Ca3WO6 [R3] was studied in PBEsol, where its formation energy equals -2.88 eV per atom. As measured, Ca3WO6 (P21/c) has a formation enthalpy of -2930 kJ/mol (298 K, thermochemical tables). the thallium gallium arsenide TlGaAs2 [Pmn2_1, orthorhombic] was studied in r2SCAN+rVV10, where its net magnetic moment equals 0.00 μB per atom. Within PBE, intermetallic LiCaCu4 [P-6m2, hexagonal] is found to have a spin polarisation of the current, negative for the minority spin of 0.0 %. B2 PdZr (spin polarisation off) was studied in r2SCAN, where its density equals 8.82 g/cm³, its cohesive energy equals 5.46 eV/atom and its states at Fermi level equals 1.088 per eV per atom. Within r2SCAN, SnTlTeBr [Pmm2, orthorhombic] is found to have a formation energy of -0.53 eV per atom. Within r2SCAN+rVV10, the yttrium gallium sulfide YGaS2 [R-3m, rhombohedral] is found to have a density-of-states mass of the electrons of 1.87 mₑ, an electron mass in the lightest direction of 0.51 mₑ, an electron mass in the heaviest direction of 1.66 mₑ, an electrons' distance to the next band at their edge of 0.75 eV, a density-of-states mass of the holes of 0.28 mₑ and a hole mass in the lightest direction of 0.21 mₑ. the molybdenum nitride Mo5N6 [P6_3/mcm, hexagonal] was studied in r2SCAN, where its density equals 8.16 g/cm³, its cohesive energy equals 5.64 eV/atom and its states at Fermi level equals 0.05 per eV per atom. Be2B3P7O24 [P2, monoclinic] was studied in r2SCAN+rVV10, where its static dielectric constant equals 4.8. intermetallic BaTlSn4 [P6/mmm, hexagonal] was studied in r2SCAN, where its net magnetic moment equals 0.00 μB per atom. Within r2SCAN, the cesium sodium cadmium oxide CsNaCdO2 [I-4m2, tetragonal] is found to have a mean electron effective mass of 0.34 electron masses. the cesium lanthanum lutetium sulfide Cs2LaLuS4 [P-3m1, trigonal] was studied in r2SCAN+rVV10, where its density equals 4.94 g/cm³, its energy above competing phases equals 28 meV/atom and its cohesive energy equals 4.97 eV/atom. the calcium palladium silicide CaPd2Si2 [I4/mmm, tetragonal] was studied in r2SCAN, where its resistivity at 300 K equals 18.2 μΩ cm. NH4Cl3 [R3m, rhombohedral] was studied in the Bethe-Salpeter equation (on r2SCAN's bands), where its binding energy of the lowest singlet exciton by the Bethe-Salpeter equation equals 2.512 eV, its height of the first bright exciton above the lowest singlet equals 1592 meV, its separation of the lowest singlet from the first that isn't dark equals 1492 meV and its height of the lowest singlet exciton above the lowest triplet equals 710.5 meV. tetragonal CsAuI3 perovskite [I4/mmm] was studied in r2SCAN+rVV10 with independent particles and HSE06's gap, where its electronic permittivity by independent particles equals 11.53 and its spread of the onset of absorption between polarisations equals 0.57 eV. Within r2SCAN, YC (yttrium monocarbide) [Fm-3m, cubic] is found to have a density of 5.09 g/cm³, a cohesive energy of 5.95 eV/atom and a states at Fermi level of 0.793 per eV per atom. Within r2SCAN, CrSeBr (chromium selenide bromide) [Pmmn, orthorhombic] is found to have a hole mass in the heaviest direction of 3.24 mₑ, a holes' distance to the next band at their edge of 0.25 eV, an electrons' least distance to the next band, among the states near their edge of 0.00 eV and a holes' least distance to the next band, among the states near their edge of 0.14 eV.